Compound & Space group & measured & Functional & Result \\
\hline
Tl$_2$Hg$_3$Te$_4$ & C2/c & - & PBE+D3 & E$_{form}$ -0.16 eV atom⁻¹ \\
tin niobate (SnNb$_2$O$_6$) & C2/c & SnNb2O6 (C2/c): a = 17.12 Å (film, 20 nm, X-ray diffraction, on the paper's own axes) & LDA & lattice parameter a 16.947 Å; lattice constant b 4.835 Å; c 5.494 Å; β angle 91.02 degrees \\